monoclinic Zr2Hf2CN3 (space group C2/m, No. 12), 2 + 2 superlattice
functional: PET-OMat-S (machine-learned potential)
Voigt–Reuss–Hill shear modulus: 145.4 GPa
Young's modulus (Voigt–Reuss–Hill average): 362.6 GPa
highest zone-center phonon frequency of the computed cell: 607.2 1/cm
VRH Poisson's ratio: 0.247
longitudinal sound velocity v_l (polycrystalline): 6.527 km s⁻¹
S-wave velocity of the polycrystalline material: 3.784 km s⁻¹

indium antimonide (InSb)
functional: r2SCAN
Voigt–Reuss–Hill shear modulus: 21.77 GPa
Young's modulus (Voigt–Reuss–Hill average): 55.70 GPa
elastic constant C11: 61.86 GPa
elastic constant C12: 32.26 GPa
elastic constant C44: 28.19 GPa
VRH Poisson's ratio: 0.280
experiment: shear modulus 22.1 GPa (isotropic average of measured elastic constants), Young's modulus 61.9 GPa (zincblende, isotropic polycrystal average), C11 68.47 GPa (zincblende, 298 K), C12 36.7 GPa (single crystal, 298 K, adiabatic), C44 30.2 GPa (cubic ZnS structure), Poisson's ratio 0.298 (isotropic average of measured elastic constants)

tetragonal rubidium potassium chloride (RbKCl2) (space group P4/mmm, No. 123), 1 + 1 superlattice
functional: r²SCAN+D3(BJ)
Voigt–Reuss–Hill shear modulus: 13.85 GPa
Young's modulus (Voigt–Reuss–Hill average): 34.84 GPa
VRH Poisson's ratio: 0.258
longitudinal sound velocity v_l (polycrystalline): 3.812 km s⁻¹
S-wave velocity of the polycrystalline material: 2.178 km s⁻¹
Debye temperature (elastic): 237.9 K
experiment: K0.5Rb0.5Cl (alloy, rock salt, Fm-3m): shear modulus 8.34 GPa (300 K, Hill average from single-crystal constants, resonance), Poisson's ratio 0.288 (300 K, Hill average from single-crystal constants, resonance), longitudinal speed of sound 3.393 km/s (300 K, Hill average from single-crystal constants, resonance), transverse speed of sound 1.851 km/s (300 K, Hill average from single-crystal constants, resonance), Debye temperature 191 K (300 K, from elastic constants, Hill average from single-crystal constants, resonance)

YbRbSSe (space group R3m)
functional: MACE-MPA-0 (machine-learned potential)
Voigt–Reuss–Hill shear modulus: 6.67 GPa
Young's modulus (Voigt–Reuss–Hill average): 18.33 GPa
elastic constant C11: 33.11 GPa
elastic constant C12: 18.34 GPa
elastic constant C13: 20.58 GPa
elastic constant C33: 33.52 GPa

orthorhombic Mn-Fe-Co-Ni compound MnFeCoNi (space group Pmmm, No. 47), 2 + 2 superlattice
functional: PET-OMat-S (machine-learned potential)
Voigt–Reuss–Hill shear modulus: 51.05 GPa
Young's modulus (Voigt–Reuss–Hill average): 137.7 GPa
VRH Poisson's ratio: 0.349
longitudinal sound velocity v_l (polycrystalline): 5.163 km s⁻¹
S-wave velocity of the polycrystalline material: 2.486 km s⁻¹
Debye temperature (elastic): 368.9 K
experiment: MnFeCoNi (Fm-3m): shear modulus 77 GPa (polycrystal), Poisson's ratio 0.22 (polycrystal)

hexagonal NbSiC2 (space group P6_3mc, No. 186)
functional: PET-OMAD-S (machine-learned potential)
Voigt–Reuss–Hill shear modulus: 76.50 GPa
Young's modulus (Voigt–Reuss–Hill average): 202.8 GPa
elastic constant C11: 327.3 GPa
elastic constant C12: 116.3 GPa
elastic constant C13: 118.0 GPa
elastic constant C33: 392.9 GPa

orthorhombic Zn2Cd2Pd2TiHf (space group Pmm2, No. 25), 1 + 1 superlattice
functional: PET-MAD-S 1.6 (machine-learned potential)
remark: doubtful
Voigt–Reuss–Hill shear modulus: 33.38 GPa
Young's modulus (Voigt–Reuss–Hill average): 91.21 GPa
VRH Poisson's ratio: 0.366
longitudinal sound velocity v_l (polycrystalline): 4.031 km s⁻¹
S-wave velocity of the polycrystalline material: 1.852 km s⁻¹
Debye temperature (elastic): 241.8 K

tetragonal AlAgSeS (space group P-4, No. 81), 2 + 2 superlattice
functional: PET-OMAD-S (machine-learned potential)
Voigt–Reuss–Hill shear modulus: 17.98 GPa
Young's modulus (Voigt–Reuss–Hill average): 49.31 GPa

hexagonal indium manganese aluminum oxide (In2MnAlO6) (space group P-6m2, No. 187), 1 + 1 superlattice
functional: MACE-MPA-0 (machine-learned potential)
Voigt–Reuss–Hill shear modulus: 67.39 GPa
Young's modulus (Voigt–Reuss–Hill average): 178.6 GPa
highest zone-center phonon frequency of the computed cell: 663.4 1/cm
VRH Poisson's ratio: 0.325
longitudinal sound velocity v_l (polycrystalline): 6.718 km s⁻¹
S-wave velocity of the polycrystalline material: 3.418 km s⁻¹

TiPd2NiSi4 (space group Pm)
functional: MACE-MPA-0 (machine-learned potential)
Voigt–Reuss–Hill shear modulus: 45.53 GPa
Young's modulus (Voigt–Reuss–Hill average): 122.4 GPa
highest zone-center phonon frequency of the computed cell: 327.2 1/cm

orthorhombic zirconium tantalum silicide (ZrTaSi2) (space group Pmn2_1, No. 31)
functional: PET-MAD-S 1.6 (machine-learned potential)
Voigt–Reuss–Hill shear modulus: 100.2 GPa
Young's modulus (Voigt–Reuss–Hill average): 250.3 GPa
highest zone-center phonon frequency of the computed cell: 441.2 1/cm

triclinic SiGeTeS3 (space group P1, No. 1), 1 + 1 superlattice
functional: PET-MAD-S 1.6+D3(BJ) (machine-learned potential)
Voigt–Reuss–Hill shear modulus: 16.13 GPa
Young's modulus (Voigt–Reuss–Hill average): 40.25 GPa
highest zone-center phonon frequency of the computed cell: 506.3 1/cm
VRH Poisson's ratio: 0.248
longitudinal sound velocity v_l (polycrystalline): 3.694 km s⁻¹
S-wave velocity of the polycrystalline material: 2.139 km s⁻¹